Mn2NiNbO6 (#146) was studied in PBEsol (remark: not the ground state), where its density of states within about 0.2 eV of the Fermi energy equals 0.439 states/eV per atom, its DOS spin polarization near EF equals -79.24 % and its maximum atom-resolved spin moment equals 4.116 Bohr magnetons. Within SCAN, HfZrW2P4 (Pmm2) (-2.25% biaxial strain in the (010) plane) (remark: doubtful) is found to have a density of states within about 0.2 eV of the Fermi energy of 0.113 states/eV per atom. Within PBE, MgIr2O4 (#227) (+3% biaxial strain in the (001) plane) is found to have a calculated minimum direct band gap of 0.962 eV. Within rev-vdW-DF2, LuZn3PAs2 (#187) (+0.5% uniaxial strain along [0001]) is found to have an electron effective mass of 0.07 mₑ. In the lab, unstrained AlN (P63mc) shows a volume of 10.43 Å³/atom (diffraction). rocksalt AlN (+0.8% biaxial strain in the (111) plane) was studied in MEAM (force field), where its cell volume per atom equals 8.7 Å³/atom. Within TPSS, Sb2InP3 (#187) (on the lattice of Sb2GaP3) is found to have a density of states within about 0.2 eV of the Fermi energy of 0.344 states/eV per atom. SnSi4C5 (P3m1) was studied in PBEsol, where its electron effective mass equals 0.33 mₑ. Within LDA (VWN), Sn2PbSi (#25) (+0.75% biaxial strain in the (001) plane) is found to have a mean Fermi velocity ⟨vF⟩ of 5.495 10⁵ m/s. Within PBE+U, Sr3Ni2MoO9 (#194) is found to have a maximum atom-resolved spin moment of 1.510 Bohr magnetons. Within rigid-ion Morse (force field), Zr3TiO8 (#115) (at 5 GPa) (remark: doubtful) is found to have a cell volume per atom of 10.6 Å³/atom. tetragonal TlS (#140) was studied in PBE (remark: without LO-TO splitting), where its maximum zone-center phonon frequency (no LO-TO splitting) equals 283 cm⁻¹. Within PBE, Ga2PSb (#156) is found to have a density of states within about 0.2 eV of the Fermi energy of 0.057 states/eV per atom.